vdW-DF2 run on Ba2V2O7 (barium divanadate) (space group C2/m) (remark: doubtful) finished: CBM effective mass = 2.84 m0
LDA run on L21 TiFe2Sn, +5.4% shear strain between [001] and [110] finished: density of electronic states g(E) within roughly 0.2 eV on either side of the Fermi level = 0.232 states/eV per atom, mean magnitude of the group velocity on the Fermi surface = 1.611 10⁵ m/s, E_strain = 14.17 meV per atom, shear stress σs = 6.521 GPa
r2SCAN run on θ-Al2Cu (space group I4/mcm) finished: bulk modulus = 114 GPa; vs experimental value: bulk modulus 113.4 GPa (4.2 K, ultrasonic pulse-echo)
r2SCAN run on Ti2NbIn (space group Fm-3m) finished: formation energy = -0.16 eV/atom
PBEsol run on Ta3Ru2In3 (space group P-62m) finished: lowest zone-center optical phonon frequency (negative if imaginary) = 82.30 cm-1
PBEsol run on β1-Cu3Al (space group Fm-3m), +1% uniaxial strain along [001] finished: computed energy gap = 0.00 eV
PBEsol run on ordered Mg0.125Zn0.875O (space group P3m1), +3% biaxial strain in the (0001) plane, other dimensions held finished: computed Eg^dir = 0.921 eV
BEEF-vdW run on Ca2AgAs (space group Fm-3m) finished: lowest zone-center optical phonon frequency (negative if imaginary) = 73.19 cm-1
r2SCAN run on Ca3ZnO4 (space group Pm) finished: ⟨dNN⟩ (Ca site, 4-fold coordination) = 2.287 Å
PBEsol0 run on TiAuAl (space group F-43m), on the lattice of HfAuAl finished: computed Eg^dir = 1.792 eV
PBEsol run on LaOsH6 (space group R-3m) finished: θD from the mean sound velocity = 226.9 K
PET-OMAD-S (machine-learned potential) run on ordered Ta0.75Nb0.25Pt (space group Fmm2) finished: formation energy = -0.66 eV/atom
r2SCAN run on ordered Ba0.5Sr0.5In0.25Ga0.75Al (space group I4mm) (remark: without LO-TO splitting) finished: highest-frequency Γ mode without LO–TO splitting = 266 cm-1
r2SCAN run on KAuC2 (space group P4_2/mmc), +1.2% biaxial strain in the (001) plane finished: E_strain = 4.855 meV per atom, avg. in-plane stress (+ = tension) = 2.561 GPa
PBEsol run on Ti4ZnC2S (space group P-6m2) finished: bulk modulus = 153 GPa
AM05 run on CaCuAl (space group P4/nmm) finished: density of electronic states g(E) within roughly 0.2 eV on either side of the Fermi level = 0.505 states/eV per atom